First-principles data

GaTlSSe, nanosheet; CHGNet 0.3.0 (machine-learned potential) (remark: without LO-TO splitting); highest Γ-point phonon frequency: 244 cm⁻¹
Ga$_{2}$InAs$_{3}$ [Imm2]; rev-vdW-DF2 (remark: doubtful: the pseudopotential, basis or grid may have caused an error; without LO-TO splitting); highest Γ-point phonon frequency: 254 cm⁻¹
Bi$_{2}$O$_{2}$Te [I4/mmm], same cell size and shape as Bi$_{2}$O$_{2}$Se; CHGNet 0.3.0 (machine-learned potential) (remark: without LO-TO splitting); highest Γ-point phonon frequency: 349 cm⁻¹
Pb$_{3}$GeSn$_{2}$ [Cm]; MACE-MPA-0 (machine-learned potential) (remark: without LO-TO splitting); highest Γ-point phonon frequency: 178 cm⁻¹
α-Zr; PET-OMat-S (machine-learned potential) (remark: without LO-TO splitting); highest Γ-point phonon frequency: 137 cm⁻¹
Co$_{10}$ZrCa [P6/mmm]; PET-OMat-S (machine-learned potential) (remark: without LO-TO splitting); highest Γ-point phonon frequency: 322 cm⁻¹
Ga8P5As3 [Pm]; SevenNet-0+D3(BJ) (machine-learned potential) (remark: without LO-TO splitting); highest Γ-point phonon frequency: 337 cm⁻¹
rock-salt HfN [Fm$\bar{3}$m]; PET-OMAD-S (machine-learned potential) (remark: without LO-TO splitting); highest Γ-point phonon frequency: 520 cm⁻¹
NbZrCN [P4/mmm], uniaxial strain ∥ [001]: -1.5%; vdW-DF-cx (remark: without LO-TO splitting); highest Γ-point phonon frequency: 591 cm⁻¹
CuNiRu [Fmm2]; PET-OMat-S (machine-learned potential) (remark: without LO-TO splitting); highest Γ-point phonon frequency: 246 cm⁻¹
Zr$_{2}$As$_{3}$PS$_{12}$ [Pm], +0.75% shear deformation between [001] and [010]; DFT (PBE) (remark: without LO-TO splitting); highest Γ-point phonon frequency: 607 cm⁻¹
HgZnSSe [R3m]; DFT (PBEsol) (remark: without LO-TO splitting); highest Γ-point phonon frequency: 294 cm⁻¹
Al$_{2}$GaB$_{2}$As$_{5}$ [Imm2], uniaxial strain ∥ [100]: -1%; DFT (PBEsol) (remark: without LO-TO splitting); highest Γ-point phonon frequency: 609 cm⁻¹
PbSe [P6$_{3}$/mmc]; SevenNet-0 (machine-learned potential) (remark: without LO-TO splitting); highest Γ-point phonon frequency: 98 cm⁻¹
GeSb$_{2}$Se$_{2}$Te$_{2}$ [I$\bar{4}$m2]; PET-OMAD-S (machine-learned potential) (remark: without LO-TO splitting); highest Γ-point phonon frequency: 134 cm⁻¹
SrCl$_{2}$ [Pnnm], same cell size and shape as CaCl$_{2}$; DFT (PBEsol) (remark: without LO-TO splitting); highest Γ-point phonon frequency: 261 cm⁻¹
Nb$_{3}$TaN$_{4}$ [Pmmm]; MACE-MPA-0 (machine-learned potential) (remark: without LO-TO splitting); highest Γ-point phonon frequency: 556 cm⁻¹
VTaC$_{2}$ [P4/mmm]; DFT (PBEsol) (remark: without LO-TO splitting); highest Γ-point phonon frequency: 700 cm⁻¹
Ga$_{4}$TeSe$_{3}$ [P3m1]; rVV10 (remark: without LO-TO splitting); highest Γ-point phonon frequency: 280 cm⁻¹
Pt$_{2}$CoFe [I$\bar{4}$m2]; MACE-MPA-0 (machine-learned potential) (remark: without LO-TO splitting); highest Γ-point phonon frequency: 181 cm⁻¹
CsPt2S3 [R-3m]; MACE-MPA-0 (machine-learned potential) (remark: without LO-TO splitting); highest Γ-point phonon frequency: 325 cm⁻¹
Al$_{2}$PAs [P3m1]; SevenNet-0 (machine-learned potential) (remark: without LO-TO splitting); highest Γ-point phonon frequency: 403 cm⁻¹
TiSi2-type Al$_{2}$Ru, uniaxial strain ∥ [100]: -1%; DFT (PBEsol) (remark: without LO-TO splitting); highest Γ-point phonon frequency: 474 cm⁻¹
IrSi [F$\bar{4}$3m], at a pressure of 12 GPa; PET-OMat-S (machine-learned potential) (remark: without LO-TO splitting); highest Γ-point phonon frequency: 455 cm⁻¹
Nb$_{2}$SrO$_{6}$ [P4/mmm]; DFT (PBEsol) (remark: without LO-TO splitting); highest Γ-point phonon frequency: 854 cm⁻¹
MoNbN$_{2}$ [R$\bar{3}$m]; PET-OMAD-S (machine-learned potential) (remark: doubtful: it relaxed to a cell whose proportions differ from the given one's by over 8%; without LO-TO splitting); highest Γ-point phonon frequency: 553 cm⁻¹
SnCu$_{4}$As$_{10}$ [R3m]; DFT-LDA (remark: without LO-TO splitting); highest Γ-point phonon frequency: 296 cm⁻¹
Cd$_{2}$SeTe [P3m1], +2.25% (0001) biaxial strain; PBE+D3 (remark: without LO-TO splitting); highest Γ-point phonon frequency: 171 cm⁻¹
AuCu5Sn6 [C2/m]; PET-OMat-S (machine-learned potential) (remark: without LO-TO splitting); highest Γ-point phonon frequency: 205 cm⁻¹
orthorhombic perovskite TiBaO$_{3}$; DFT (PBE) (remark: without LO-TO splitting); highest Γ-point phonon frequency: 551 cm⁻¹ [measured: highest zone-centre phonon 532 cm⁻¹ (Raman scattering)]
ZrTiN$_{2}$ [P4/mmm], at a pressure of 8 GPa; DFT (PBE) (remark: without LO-TO splitting); highest Γ-point phonon frequency: 585 cm⁻¹
NbTaLa$_{2}$O$_{8}$ [C2]; MACE-MPA-0 (machine-learned potential) (remark: without LO-TO splitting); highest Γ-point phonon frequency: 764 cm⁻¹